DFT results

r²SCAN+U, with PBEsol+U's ε∞ predicts that Sr4CrV3O12 in #65 has a static k value of 64.6.
r²SCAN+U gives Nb3V5O20 in #75 a static k value of 37.2.
r²SCAN+U, with HSE06's ε∞ predicts that LaGdCuTiO6 in #2 has a static k value of 30.9.
r²SCANh gives Mg2Ga2(CN2)5 in P-1 a static k value of 9.0.
PBE0 predicts that HfSnO4 in #26 has a static k value of 11.4.
r²SCANh predicts that CaZnTi2O6 in #105 has a static k value of 181.0.
r²SCAN predicts that RbTaO3 in #227 has a static k value of 84.8. In experiments on RbTaO3 (Pm-3m), the static permittivity is 1500 (300 K, LCR meter).
r²SCAN+U, with HSE06's ε∞ predicts that BiCoO(PO4) in #14 has a static k value of 13.5.